Simulation summary

formula, space group, case, functional, remark, result, experiment
rhombohedral LaNiAgGa, "R3m, #160", with the lattice vectors of LaNiCuGa, SevenNet-0 (machine-learned potential), without LO-TO splitting, ω_max(Γ) 225 1/cm, -
orthorhombic HgZn2SeTe2, "Imm2, #44", -, WC, doubtful: the gap is so narrow that the bands may be inverted, hole conductivity effective mass (directional harmonic mean) 0.076 mₑ, -
monoclinic AlIn2GaPSb3, "Pm, #6", -, LDA, -, atomic volume 28.6 Å3/atom, -
trigonal SrMn2F6, "P-31m, #162", -, HSE06, -, total magnetic moment per atom 1.11 Bohr magnetons per atom, -
trigonal Cd2Zn2SSe3, "P3m1, #156", -, LDA, doubtful, average ε_∞ 7.356; long-wavelength index of refraction (isotropic average) 2.712, -
monoclinic In2Ga2PSbAs2, "Pm, #6", -, PET-OMat-S (machine-learned potential), -, lowest zone-center optical phonon frequency (negative if imaginary) 50.18 1/cm, -
monoclinic Nb2TaMo, "C2/m, #12", -, r²SCAN, -, ⟨d⟩ from the Ta site to its 8 NNs 2.823 Å, -
Sr2Ag3In, Cm, -, r2SCAN+SOC, -, atomic volume 26.6 Å3/atom, -
tetragonal CuAgHgSnS4, "I-4, #82", -, PET-MAD-S 1.6 (machine-learned potential), -, atomic volume 23.0 Å3/atom, -
orthorhombic Ag2Te, "Cmcm, #63", -, HSE06, -, calculated E_g 1.20 eV, Ag2Te (P21/c): band gap = 0.06 eV
monoclinic Ba2BiTaO6, "C2/m, #12", +2% uniaxial deformation along [001], HSE06+BSE, -, n(589 nm) with excitonic effects 2.467, -
ScBiSe, P4/nmm, -, r²SCAN, -, density of states within about 0.4 eV of the Fermi energy 0.483 states/eV per atom; maximum zone-centre vibrational frequency of the computational cell 227.6 1/cm, -